Simulation summary

## Ac2BiTe [Pmmn, no. 59]
r²SCAN, from the Fermi surface results
mean plasma frequency: 3.62 eV

## Cu2BeSnTe4 [I-4, no. 82]
Boltzmann equation in the hybrid HSE06 results
share of the lattice thermal conductivity that is tunnelling between modes at 300 K by the Boltzmann equation in HSE06: 0.77 %
ratio of the best direction's lattice thermal conductivity to the worst's at 300 K by the Boltzmann equation in HSE06: 1.09
lattice thermal conductivity in its worst direction at 300 K by the Boltzmann equation in HSE06: 7.63 W/(m K)
mean width of the phonons, as a share of their frequency, in HSE06 at 300 K: 1.2 %
mean lattice thermal conductivity in HSE06 at 300 K: 8.1 W/(m K)

## fergusonite erbium niobate
r2SCAN results
density: 7.48 g/cm³
energy above competing phases: -112 meV/atom

## Ho2CF2 [P-3m1, no. 164]
rev-vdW-DF2 results
remark: 4f levels left out
calculated band gap: 1.09 eV

## Nd2CoN3 [Immm, no. 71]
r²SCAN+DMFT at 600 K with a fixed double counting, paramagnetic, with an assumed rate for phonons results
resistivity at 600 K by DMFT: 259 μΩ cm
Seebeck coefficient at 600 K by DMFT: 38.6 μV/K

## Y2NiMnO6 [P21/c]
HSE06, on the structure from r²SCAN+U, of the electrons alone, at long wavelengths results
refractive index: 2.299
birefringence: 0.054

## Cs2SiSe3 [C2/m, no. 12]
r²SCAN+rVV10 results
volume: 36.2 Å³ per atom

## CuMg2AlSe4 [I-42m, no. 121]
r2SCAN results
lattice thermal conductivity along a at 300 K by the Boltzmann equation in r2SCAN: 5.42 W/(m K)
lattice thermal conductivity along b at 300 K by the Boltzmann equation in r2SCAN: 5.42 W/(m K)
lattice thermal conductivity along c at 300 K by the Boltzmann equation in r2SCAN: 5.64 W/(m K)
free path beyond which half of the heat is carried at 300 K by the Boltzmann equation in r2SCAN: 96.1 nm
mean lattice thermal conductivity with one isotope of each element at 300 K by the Boltzmann equation in r2SCAN: 5.60 W/(m K)
share of the heat-carrying phonons' scattering that is by four-phonon collisions at 300 K by the Boltzmann equation in r2SCAN: 17.0 %

## In2SnSe [I-42d, no. 122]
HSE06 results
complexity factor of the holes in HSE06: 1.7
hole mass in HSE06, in the lightest direction: 0.56 mₑ
hole mass in HSE06, in the heaviest direction: 0.63 mₑ
least vertical distance from the holes' band to the next, near its edge, in HSE06: 0.05 eV
assured complexity factor of the holes in HSE06: 1.7
assured density-of-states mass of the holes in HSE06: 0.86 mₑ

## Sr2BeO3 [C2/c, no. 15]
HSE06 results
calculated least direct gap: 5.26 eV
calculated band gap with spin-orbit coupling: 5.20 eV

## beta-diniobium nitride [P-31m, no. 162]
PBEsol results
energy of formation: -1.07 eV per atom
experiment: formation enthalpy -255.6 kJ/mol (298.15 K, combustion bomb calorimetry)

## Nb8Fe [I4/mmm, no. 139]
r2SCAN results
bulk modulus: 168 GPa

## Cr6O11 [P-1, no. 2]
HSE06 results
volume: 9.6 Å³ per atom

## CaTi4O9 [P4/n, no. 85]
r2SCAN results
lattice thermal conductivity in its best direction at 300 K by the Boltzmann equation in r2SCAN: 6.11 W/(m K)

## Zr10Ga3Bi3(0001) slab [P-62m, no. 189]
r2SCAN results
surface energy: 1.33 J/m²

## ottemannite Sn2S3 [Pnma]
HSE06+D3 results
energy of formation: -0.52 eV per atom
experiment: formation enthalpy -0.5275 eV/atom (powder, 298 K, Knudsen effusion mass loss)

## ZrRu3B [Pm-3m]
isotropic Eliashberg theory in r²SCAN results
superconducting temperature by isotropic Eliashberg theory: 0.0 K

## Ba2GeAs2 [P21/c, no. 14]
r2SCAN results
volume: 31.9 Å³ per atom

## Au2Al2Sn [P63/mmc, no. 194]
r2SCAN results
net moment: 0.00 μB per atom

## Cr2P2O7 [C2/m]
r²SCAN+U results
volume: 11.7 Å³ per atom
experiment: Cr2P2O7 (C2/c): volume 11.83 Å³/atom (140 K, diffraction)

## Mg2CdSe3 [Cc, no. 9]
Boltzmann equation in r²SCAN results
ratio of the lattice thermal conductivity in r2SCAN at 300 K in the best direction to that in the worst: 1.15
lattice thermal conductivity in r2SCAN at 300 K in the worst direction: 5.53 W/(m K)
mean width of the phonons, as a share of their frequency, in r2SCAN at 300 K: 0.9 %
mean lattice thermal conductivity at 300 K by the Boltzmann equation in r2SCAN: 5.86 W/(m K)

## IrZn [P-6m2, no. 187]
the Boltzmann equation for a metal (r²SCAN, scaled by Ziman's formula, with PBEsol's spin-orbit correction) results
phonon-limited resistivity at 77 K by Ziman's formula in r2SCAN, with any correction for spin-orbit coupling: 1.84 μΩ cm

## holmium oxysulfide [P-3m1, no. 164]
r²SCAN+rVV10 results
volume: 16.0 Å³ per atom

## Nb3Mo3SnGe [R3]
r2SCAN results
energy of formation: -0.23 eV per atom

## ordered In0.5Al0.5N [Pna21, no. 33]
r²SCAN+rVV10 results
largest acousto-optic figure of merit for longitudinal sound: 2.82 10⁻¹⁵ s³/kg
largest Brillouin figure n⁷p²/ρv: 155 10⁻⁹ m² s/kg
change of the mean refractive index with pressure: -4.72 10⁻³ per GPa
largest stress-optic coefficient: 3.58 per TPa

## Ca3Ti2O7 [Cmc21, no. 36]
r²SCANh results
volume: 11.8 Å³ per atom

## V3GaN [Cmcm]
PBEsol results
density: 6.79 g/cm³
energy above competing phases: -2 meV/atom
states at Fermi level: 0.81 per eV per atom

## chalcopyrite lithium indium telluride, carriers: electrons
PBEsol, with the gap widened to HSE06's results
electronic permittivity with the gap widened to HSE06's: 6.4
static permittivity with the gap widened to HSE06's: 9.1

## Zr12Tl3Sn(011) slab [Pmmm, no. 47]
r2SCAN results
surface energy: 1.64 J/m²

## SrAl2Si2O8 [C2/c]
r2SCAN results
energy of formation: -3.26 eV per atom

## Y5SbSe4 [Immm, no. 71]
r2SCAN results
spin polarisation of the current, negative for the minority spin: 0.00 %
lowest plasma frequency of any direction: 4.37 eV
highest plasma frequency of any direction: 5.59 eV
resistivity times mean free path: 14.9 10⁻¹⁶ Ω m²
resistivity times mean free path, along the best axis: 12.5 10⁻¹⁶ Ω m²
resistivity times mean free path, along the worst axis: 19.0 10⁻¹⁶ Ω m²

## Sr2AuN [Cmcm, no. 63]
r²SCAN, with independent particles results
film's extinction coefficient k at 193 nm: 0.88
film's refractive index n at 193 nm: 1.22